compound & space group & functional & volume [Å³ per atom] & experiment \\
\hline
CaU$_2$N$_4$ (calcium uranium nitride) & R-3m & r2SCAN & 14 & - \\
Ho3Mg3PdIn2H & Amm2 & r2SCAN & 21 & - \\
LiMnO$_2$ (lithium manganese(III) oxide) & P1 & r2SCAN & 9 & LiMnO2 (Pmmn): volume = 9.24 Å³/atom (diffraction) \\
BaGaSnH (barium gallium tin hydride) & P3m1 & r2SCAN & 24 & - \\
Rb$_3$GdV$_2$O$_8$ (rubidium gadolinium vanadium oxide) & P-3m1 & PBE & 18 & - \\
Cs$_5$Pb$_6$O$_9$ (cesium lead oxide) & C2/m & r2SCAN & 29 & - \\
SrPbMnO$_4$ (strontium lead manganese oxide) & I4mm & r²SCAN+rVV10 & 13 & - \\
CsMo2Cl7 & P21/m & r2SCAN & 28 & - \\